Computed values

compound, symmetry, case, measured, method, remark, result
CaAuBi, #36, "neutral Ca vacancy, 24-atom simulation cell", -, r²SCAN, -, mean outward displacement of first-shell atoms from the defect site -0.028 angstrom; largest host-atom relaxation distance 0.401 angstrom
(100) CuGaAl surface, #129, 4.1-Å-thick slab, -, r²SCAN, -, average nearest-neighbor distance 2.465 angstrom; z_max − z_min of the slab's atomic positions 2.113 angstrom; minimum nearest-neighbour distance 2.453 angstrom
HfTiAl4, F-43m, "Ga substituting for Al, 1 in 32", -, SCAN+rVV10, doubtful: it includes the strain energy of another functional's geometry, energy of substitution -0.23 eV
ordered Cd0.4Zn0.6O, #166, "Hg replacing Cd, 1 out of 8", -, GGA-PBEsol, -, energy of substitution 1.82 eV
(110) SrScCuTe3 surface, #63, 12.1-Å-thick slab, -, HSE, -, surface energy σ 0.49 J/m²
Zr5Ge4, #193, -, -, r²SCAN, -, lattice constant a 8.339 angstrom; cell parameter along the c axis 5.701 angstrom
(100) Cd4HgS4Te surface, #44, 8.5-Å-thick slab, -, HISS, -, calculated lowest direct band-gap energy E_dir 1.961 eV
ordered Cs0.5Na0.5C, #57, "Si replacing C (5-fold site), 1 out of 16", -, mBEEF, -, calculated max. energy gap near EF 2.837 eV; calculated electronic gap between occupied and empty levels 2.837 eV
InPO4, I41/amd, -, "InPO4 (orthorhombic, Cmcm): band gap 4.5 eV", DD-RSH-CAM, -, calculated max. energy gap near EF 7.231 eV; calculated electronic gap between occupied and empty levels 7.231 eV
NaTi5Se8, #12, -, -, HSE, -, electronic density of states near the Fermi level (within about 0.4 eV) 0.393 states/eV per atom
NpFe4Al8, #139, "Si replacing Al (14-fold site), with 12.5% silicon", -, GGA-PBEsol, doubtful, electronic density of states near the Fermi level (within about 0.4 eV) 0.971 states/eV per atom; electron spin polarization in an energy window around EF 30.01 %; total magnetic moment per cell 8.19 μ_B
Sr5Ga2Bi, #69, "Si replacing Ga, 1 out of 8", -, r²SCAN, doubtful: it includes the strain energy of another functional's geometry, energy of substitution -0.36 eV
(010) Ge2Bi2Se5 surface, #8, 11.5-Å-thick slab, -, HSE, -, E_vac − E_VBM 4.95 eV
(001) K2CdGeSe4 surface, #121, 16.9-Å-thick slab, -, HSE, -, calculated lowest direct band-gap energy E_dir 0.599 eV
(100) Ni2CuIn surface, #139, 7.7-Å-thick slab, -, LDA (VWN), doubtful: it includes the strain energy of another functional's geometry, surface energy σ 1.92 J/m²
VNbO4, Pbcn, -, -, GGA-PBEsol, without LO-TO splitting, ω_max(Γ) 737 cm-1
Ti3CoZn2, #123, -, -, OFR2, doubtful: it includes the strain energy of another functional's geometry, E_form -0.25 eV atom⁻¹
AuGaTe3, #2, -, -, HSE, doubtful: it includes the strain energy of another functional's geometry, E_form -0.17 eV atom⁻¹
ScBiO3, #14, -, ScBiO3 (C2): volume 13.73 Å³/atom (diffraction), r2SCAN+rVV10, -, V/N 13.8 Å³/atom
(010) Pb3Sn2S2Te3 surface, #8, 8.7-Å-thick slab, -, GGA-PBEsol, -, average nearest-neighbor distance 2.808 angstrom; z_max − z_min of the slab's atomic positions 6.860 angstrom; minimum nearest-neighbour distance 2.638 angstrom
HgZn3SSe3, #1, -, -, HSE, -, calculated max. energy gap near EF 1.541 eV; calculated electronic gap between occupied and empty levels 1.541 eV
KNaWO2F4, #129, "neutral W on the Na site, 36-atom simulation cell", -, GGA-PBEsol, -, mean outward displacement of first-shell atoms from the defect site -0.311 angstrom; largest host-atom relaxation distance 0.570 angstrom
(010) Pt4NiGa surface, #65, 11.1-Å-thick slab, -, r²SCAN, -, calculated band gap Eg 0.00 eV
(11-20) Zr4ZnInC2 surface, #187, 8.3-Å-thick slab, -, BEEF-vdW, -, electronic density of states near the Fermi level (within about 0.2 eV) 0.749 states/eV per atom